Simulation summary

According to PBEsol+SOC, Zr3CN2 [P-3m1] has a ΔH_f of -1.6 eV per atom. At the GFN1-xTB (tight binding) level, rock salt lead(II) telluride (+1% equibiaxial strain in (001)) shows an energy relative to the unstrained structure of 5.650 meV/atom and an average in-plane stress (tensile positive) of 2.892 GPa. According to PET-OMat-S (machine-learned potential), MoW2 [Immm] has an atomic volume of 16 A^3/atom. According to PBEsol, WMoCuAl5 [P4/mmm] has an elastic tensor component C33 of 318.3 GPa, an elastic tensor component C44 of 111.4 GPa, a Poisson's ratio from the Hill-averaged bulk and shear moduli of 0.222, an isotropic aggregate V_P of 6.656 km s⁻¹, a v_t (polycrystal) of 3.980 km s⁻¹ and a Debye temperature from elastic constants of 539.0 K. According to HSE06@PBE, rock-salt SrTe [Fm-3m] has a calculated E_g of 2.4 eV. When SrTe (Fm-3m) is measured, the smallest direct gap is 3.6 eV (optical spectroscopy). At the PET-OMAD-S (machine-learned potential) level, Ga3P2Sb [I-4m2] shows an elastic tensor component C44 of 46.30 GPa, a Poisson's ratio from the Hill-averaged bulk and shear moduli of 0.269, a Vickers hardness (empirical model) of 5.406 GPa, an isotropic aggregate V_P of 4.857 km s⁻¹, a v_t (polycrystal) of 2.731 km s⁻¹ and a Debye temperature from elastic constants of 319.7 K. According to PET-OMat-S (machine-learned potential), WMoC [R3m] has a bulk modulus B_0 of 281 GPa. At the PBEsol level, CsSnAs [P63mc] shows an atomic volume of 35 A^3/atom.